revPBE predicts that RuCo3Si8 (Pmmm) has an average DOS within approximately ±0.4 eV of the Fermi level of 0.413 states/eV per atom.

HSE06@PBE predicts that Li6S2HI (C2) has a calculated E_g^dir of 4.749 eV.

GGA-PBEsol predicts that SnVS4 (Cmmm) (at 3 GPa) has an a of 7.929 angstrom, a cell parameter along the b axis of 7.968 angstrom, a unit-cell parameter c of 3.710 angstrom, a D_calc of 4.222 g/cm^3, a mean NN distance of 2.350 angstrom and a V-site bond length averaged over the 6 nearest neighbours of 2.328 angstrom.

HSEsol predicts that InSc2N3 (P4/mmm) (remark: doubtful: the step to a band edge, which was taken from another method's bands, may not hold here) has a calculated E_g^dir of 1.310 eV.

PET-OMat-S+D3(BJ) (machine-learned potential) gives Na2CaOF2 (P4/mmm) (-0.5% biaxial strain in the (001) plane) a volume per atom of 16.4 Å^3/atom.

rev-vdW-DF2 predicts that MoWN2 (P6_3/mmc) has a calculated electronic band gap of 0.00 eV.

revPBE predicts that Ag4Br3Cl (Pm-3m) has an electron effective mass m* of 0.22 m₀.

GGA-PBE predicts that TiZr2HfO8 (Pm) (+3.6% shear strain between [010] and [100]) has a mean NN distance of 2.051 angstrom, a min. Ti–1NN distance of 1.925 angstrom and a d_max from Ti to its first coordination shell of 2.570 angstrom.

GGA-PBEsol gives a sheet of HfSTe (on the lattice of MoSTe) (remark: doubtful) an E_vac − E_F of 5.14 eV.

rev-vdW-DF2 gives W3MoS2Se6 (P3m1) (-1% uniaxial strain along [1-100]) a calculated electronic band gap of 0.74 eV.

WC predicts that VNbSiN (R3m) (at 3 GPa) has a calculated electronic band gap of 0.00 eV.

HSE06@PBE predicts that AlGa2B3N6 (R3) has a calculated electronic band gap of 3.51 eV.

LDA gives GaScN2 (P3m1) an electron effective mass m* of 0.27 m₀.

rev-vdW-DF2 gives h-BN (P63/mmc) (-2.25% biaxial strain in the (0001) plane) (remark: doubtful) a harmonic mean of the directional hole effective masses of 0.901 m₀.

r2SCAN+D3(BJ) predicts that Al5P2As3 (R3m) has an electron effective mass m* of 0.33 m₀.

HSE06@PBE predicts that PbCs2Se3 (C2/m) (at 1.5 GPa) has a calculated E_g^dir of 0.994 eV.

LDA predicts that AlGaAsSb (Pmm2) (-1% biaxial strain in the (001) plane) (remark: without LO-TO splitting) has a highest Γ-point phonon frequency of 358 cm^-1.

Experimentally, K2Ge2Se5 (P21/m) has a volume of 32.08 Å³/atom (diffraction). LDA gives K2Ge2Se5 (C2/c) a volume per atom of 26.7 Å^3/atom.

revPBE gives Mo3Hf3C2N4 (P3m1) (+0.75% biaxial strain in the (11-20) plane) an average DOS within approximately ±0.4 eV of the Fermi level of 0.403 states/eV per atom.

optB88-vdW predicts that NbTaO5 (P1) (P1 order with 33% unlike pairs) (remark: doubtful: the cells may differ in a second way, such as a distortion that only some of them made, so their differences needn't come from the stated change) has an energy relative to the ordered Pm structure of -5.093 meV atom⁻¹.

SevenNet-l3i5 (machine-learned potential) predicts that ZnNi (R-3m) has an E_f of -0.16 eV per atom.

GGA-PBEsol gives Ga2TeS (P4/mmm) (at 4 GPa) a volume per atom of 20.1 Å^3/atom.

GGA-PBEsol gives a 2D sheet of TiCl3 an E_f of -1.69 eV per atom.

When unstrained W2Li2O7 (P-1) is measured, the volume is 12.26 Å³/atom (diffraction). PET-OMat-S (machine-learned potential) gives W2Li2O7 (P-1) (-2% biaxial strain in the (001) plane) a volume per atom of 12.7 Å^3/atom.

GFN1-xTB (tight binding) predicts that SnSi5C6 (P3m1) (+0.8% uniaxial strain along [0001]) has a calculated E_g^dir of 2.634 eV.

GGA-PBEsol gives SnPbSSe (R3m) (+0.8% biaxial strain in the (0001) plane) an a of 4.221 angstrom, a unit-cell parameter c of 20.33 angstrom, a D_calc of 6.939 g/cm^3, a mean NN distance of 2.932 angstrom, a min. Se–1NN distance of 2.977 angstrom and a d_max from Se to its first coordination shell of 3.041 angstrom.

GGA-PBEsol gives Sn2Hf (P6_222) (+2.4% biaxial strain in the (0001) plane) a volume per atom of 22.7 Å^3/atom.

In the lab, ZrC (Fm-3m) shows a zone-centre TO phonon of 13 THz (zone-centre optical mode, TO and LO not distinguished). GGA-PBE predicts that cubic ZrC (remark: without LO-TO splitting) has a highest Γ-point phonon frequency of 422 cm^-1.

CHGNet 0.3.0 (machine-learned potential) predicts that ZrGeO4 (Pmn2_1) has a minimum optical phonon frequency ω_min at the Γ point (imaginary modes negative) of 97.65 cm^-1.

MACE-MPA-0 (machine-learned potential) gives Hf3ZrO8 (Amm2) (+3% uniaxial strain along [001]) an E_strain of 7.374 meV atom⁻¹ and a σ (uniaxial, tension positive) of 6.539 GPa.

GGA-PBE predicts that ZnHgSeTe (P3m1) has a polycrystalline shear modulus in the Voigt-Reuss-Hill approximation of 16.99 GPa, an E_VRH of 45.05 GPa, a single-crystal elastic constant C11 of 65.83 GPa, a single-crystal elastic constant C12 of 33.84 GPa, a single-crystal elastic constant C13 of 26.56 GPa and a single-crystal elastic constant C33 of 83.56 GPa.

MACE-MPA-0 (machine-learned potential) predicts that Pd2RhIr (C2/m) has a polycrystalline shear modulus in the Voigt-Reuss-Hill approximation of 104.8 GPa, an E_VRH of 274.1 GPa, a polycrystalline Poisson's ratio ν (Hill average) of 0.308, a polycrystalline longitudinal sound velocity of 5.128 km/s, a speed of sound (shear waves, polycrystal) of 2.701 km/s and a Debye temperature from elastic wave velocities of 367.2 K.